r²SCAN run on strontium titanium oxide (Sr6TiO8) [Fm-3m] finished: volume = 17 Å³/atom
HSE06 run on Cu2ZnSnS4 [P-42m], -1.2% biaxial strain in the (001) plane finished: volume = 20 Å³/atom; vs lab value: unstrained Cu2ZnSnS4 (I-4): volume 20.02 Å³/atom (293 K, diffraction)
HSE06 run on indium aluminum sulfide (InAlS3) [Cc] finished: volume = 25 Å³/atom
SCAN+rVV10 run on strontium hafnium oxide (SrHfO3) [C2/m] finished: volume = 15 Å³/atom
r²SCAN run on PrOF [P4/nmm] finished: volume = 13 Å³/atom
HSE06 run on sodium rhodium chloride (NaRhCl6) [R-3] finished: volume = 24 Å³/atom
r2SCAN+D3(BJ) run on Pb2TiS3Se3 [P3m1] finished: volume = 24 Å³/atom
HSE06 run on Rh2Ni3 intermetallic [Immm], -0.5% (100) biaxial strain finished: volume = 12 Å³/atom
SevenNet-l3i5+D3(BJ) (machine-learned potential) run on Ga4In2PAs5 [Pmm2], -1.2% strain applied along the [001] axis finished: volume = 24 Å³/atom
LDA run on Ge3C [R-3m] finished: volume = 16 Å³/atom
HSE06 run on rubidium zirconium fluoride (Rb2ZrF6) [Fm-3m] finished: volume = 20 Å³/atom; vs lab value: Rb2ZrF6 (P-3m1): volume 17.60 Å³/atom (diffraction)
GGA-PBEsol run on potassium calcium tin sulfide (K2CaSn2S4) [C2/m] finished: volume = 30 Å³/atom